* Cs2Mg3Zr2S8 (P-1): HSE theoretical minimum direct band gap 2.955 eV
* Au2SbTe (No. 187), lattice fixed to that of Cu2SbTe: WC theoretical band gap 0.0 eV
* Ti7MnGe4 (C2/m), +1.6% biaxial strain in the (001) plane: GGA-PBEsol V/N 15 Å^3/atom
* Ag2Ga3 (No. 164): MACE-MPA-0 (machine-learned potential) V/N 20 Å^3/atom
* ZrSiO4 (I41/amd), +4.5% biaxial strain in the (110) plane: SevenNet-l3i5 (machine-learned potential) V/N 12 Å^3/atom; vs lab value: unstrained ZrSiO4 (I41/amd): volume 10.93 Å³/atom (diffraction)
* ScCu2Sn3 (No. 191), lattice fixed to that of ScCu2Al3: r²SCAN lowest optical phonon frequency at Γ (imaginary shown as negative) -136.3 cm^-1
* In4P2AsSb (P3m1): GFN1-xTB (tight binding) (remark: without LO-TO splitting) ω_max(Γ) 335 cm^-1
* In4AlAs4Sb (No. 160): GGA-PBEsol heat of formation -0.2 eV per atom
* CsZnInBr4Cl2 (No. 5): r²SCAN highest Gamma-point phonon wavenumber of the calculated cell 244.2 cm^-1, ΔE_mix vs. P312 CsZnInCl6 and P312 CsZnInBr6 -0.668 meV per atom
* kesterite CZTSe (No. 82), (100) biaxial strain, ε = +0.5%: r²SCAN+rVV10 V/N 23 Å^3/atom; vs lab value: unstrained Cu2ZnSnSe4 (I-42m): volume 22.93 Å³/atom (diffraction)
* TiV3NiZn (No. 139): GGA-PBEsol heat of formation -0.1 eV per atom
* RhCu2Al2 (No. 156): PET-MAD-S 1.6 (machine-learned potential) bulk modulus B0 133 GPa
* AgInTe2O8 (No. 12): r²SCAN me* 0.40 m_e
* Pb2OFBr (No. 67): MS1 heat of formation -1.5 eV per atom
* Ga3Al3P2Sb4 (No. 156), uniaxial [11-20] strain of -0.75%: HSE theoretical minimum direct band gap 0.203 eV
* Au5Ni (No. 123): SOGGA heat of formation 0.0 eV per atom
* CdMnS2 (No. 25): GGA-PBEsol (remark: not the ground state) heat of formation -0.5 eV per atom
* ZrIrNiSi2 (No. 119): HISS lowest optical phonon frequency at Γ (imaginary shown as negative) 142.8 cm^-1
* Zr3O2S (No. 194): MACE-MPA-0 (machine-learned potential) V/N 15 Å^3/atom
* Sn2Si3 (C2/m): SevenNet-0 (machine-learned potential) heat of formation 0.1 eV per atom
* Hf2N2S (No. 194): mBJ me* 0.46 m_e
* Li2InGaSe4 (No. 82): SCAN+rVV10 V/N 24 Å^3/atom
* NaCaCdP (No. 216): r²SCAN heat of formation -0.5 eV per atom
* Ca2AlTaO6 (No. 225): SevenNet-0+D3(BJ) (machine-learned potential) V/N 11 Å^3/atom